When RbCdInIBr5 [No. 1] is calculated with r²SCAN, the mass per unit volume is 4.051 g cm⁻³, the mean distance to the closest neighbouring atom is 2.815 angstrom, the a-axis length is 7.009 angstrom, the b-axis lattice constant is 7.195 angstrom, the lattice constant c is 7.938 angstrom and the mean nearest-neighbour (NN) distance of bromine for a coordination number of 2 is 2.751 angstrom.
When a substitutional Cd impurity at the Ga site (CdGa) (site 1 of 2) in Cu11Ga3 [No. 6] (1 in 6) is calculated with r²SCAN, the energy of substitution is 0.75 eV.
We ran GGA-PBEsol on VRh2Ga [No. 139] and found that its average volume per atom is 13.3 Å3/atom.
We ran r2SCAN-L on a neutral vacancy on the O sublattice (VO) (site 5 of 6) in Mg2CuTeO6 [No. 1] (30-atom cell, from the pure elements) (remark: doubtful: it includes the strain energy of another functional's geometry) and found that its formation energy is 3.33 eV.
When Pd3Au3Cu2(100) [No. 71] (7.8 Å film) is calculated with r²SCAN, the calculated bandgap energy is 0.00 eV.
We ran HSE on neutral antisite Ta on the Se sublattice (TaSe) in TaNb4Se2S2 [No. 12] (27-atom cell, from the pure elements) (remark: doubtful: it includes the strain energy of another functional's geometry) and found that its formation energy is 4.08 eV.
When the (100) surface of YCu2Ga2 [P4/nmm] (6.1 Å film) is calculated with HSE (remark: doubtful: it includes the strain energy of another functional's geometry), the E_surf is 1.41 J m⁻².
When Sr3Al2Ge2(010) [No. 71] (7.2 Å film) is calculated with r²SCAN, the WF is 3.37 eV.
When Co2Al3 [P-3m1] is calculated with DFT-LDA, the electronic DOS in a window of about ±0.4 eV centered on the Fermi energy is 0.738 states/eV per atom.
When CaPdAgZn [No. 160] is calculated with r²SCAN, the a-axis length is 4.430 angstrom, the lattice constant c is 14.65 angstrom, the mass per unit volume is 6.401 g cm⁻³, the mean distance to the closest neighbouring atom is 2.709 angstrom and the separation of the closest pair of atoms is 2.573 angstrom.
When MnAl(110) [No. 221] (14.4 Å film) is calculated with MACE-MPA-0 (machine-learned potential), the E_surf is 1.73 J m⁻².
When TiMnRhCo(110) [No. 216] (6.3 Å film) is calculated with GGA-PBEsol, the E_surf is 2.29 J m⁻².
We ran HSE on a neutral vacancy on the F sublattice (VF) in CrAlF6 [No. 163] (48-atom cell) and found that its calculated electronic gap between occupied and empty levels is 2.347 eV, its cell spin magnetic moment is 19 Bohr magnetons and its largest atomic spin magnetic moment is 3.257 Bohr magnetons.
When Ag2CdO4 [I41/a] is calculated with MACE-MPA-0 (machine-learned potential), the compression modulus is 93 GPa.
We ran MACE-MPA-0 (machine-learned potential) on the (11-20) surface of SrCa2Zn2Si2 [R-3m] (10.4 Å film) and found that its E_surf is 0.80 J m⁻².
We ran HISS on Ge substituting for Sb in TiPd2Sb [P4/mmm] (1 in 8) and found that its electronic DOS in a window of about ±0.4 eV centered on the Fermi energy is 0.402 states/eV per atom.
We ran HSE on LaYAgZn(110) [No. 99] (5.1 Å film) (remark: doubtful: it includes the strain energy of another functional's geometry) and found that its E_surf is 0.97 J m⁻².
We ran PBEsol+DMFT on Mo4CoGaSe8 [No. 216] (remark: doubtful: the cell's symmetry or starting geometry may have kept it from a lower structure) and found that its calculated bandgap energy is 0.00 eV.
We ran r²SCAN on CaTi2In3Ga [Fmm2] and found that its ΔHf is -0.36 eV per atom.
We ran HSE on ThTlAuSe3 [No. 63] and found that its optical transition energy (median) is 4.782 eV.
When a substitutional Si impurity at the Al site (SiAl) in D03 Cu3Al (1 in 8) is calculated with HSE, the electronic DOS in a window of about ±0.4 eV centered on the Fermi energy is 0.229 states/eV per atom.
We ran GGA-PBEsol on PdCrO4(110) [No. 109] (4.5 Å film) and found that its E_vac − E_CBM is 6.03 eV.
When a (10-11) surface slab of Pt2PdIn4 (about 7 Å thick (on the ordered crystal's own axes)) is calculated with HSE, the WF is 4.20 eV.
When a neutral Pd-on-Pt antisite in PtPd3Ga4 [R3] (32-atom cell, from the pure elements) is calculated with GGA-PBEsol, the formation energy is 0.00 eV.
We ran DFT-LDA on a neutral vacancy on the Y sublattice (VY) in Y2AgGa9 [No. 123] (24-atom cell) and found that its electronic DOS in a window of about ±0.4 eV centered on the Fermi energy is 0.382 states/eV per atom.
When MgBe2Te3(010) [No. 9] (6.3 Å film) is calculated with HISS, the E_vac − E_CBM is 3.30 eV.
We ran r2SCAN+SOC on LiCuAg3Zn4 [No. 44] and found that its ΔHf is -0.07 eV per atom.
When the (010) surface of Ag2SnSe3 [Fdd2] (6.4 Å film) is calculated with MACE-MPA-0 (machine-learned potential), the E_surf is 0.30 J m⁻².
We ran SevenNet-0 (machine-learned potential) on Sr4Ni3PdSe8 [No. 12] (remark: doubtful: it relaxed to a cell whose proportions differ from the given one's by over 8%) and found that its average volume per atom is 25.7 Å3/atom.
When a substitutional Mg impurity at the Bi site (MgBi) in monoclinic Ba2BiTaO6 (1 in 4) is calculated with r²SCAN, the calculated largest spacing between adjacent energy levels near the Fermi level is 2.829 eV and the calculated electronic gap between occupied and empty levels is 0.000 eV. When Ba2BiTaO6 (R-3) is measured, the band gap is 3.2 eV (film, 40 nm, optical absorption).
We ran r²SCAN on Ti4AuInC2 [P-6m2] and found that its ΔHf is -0.79 eV per atom.
We ran MS-PBEl on a two-dimensional (2D) nanosheet of La2SeF2Cl2 [No. 166] (2 layers) and found that its effective mass of electrons is 0.80 m0.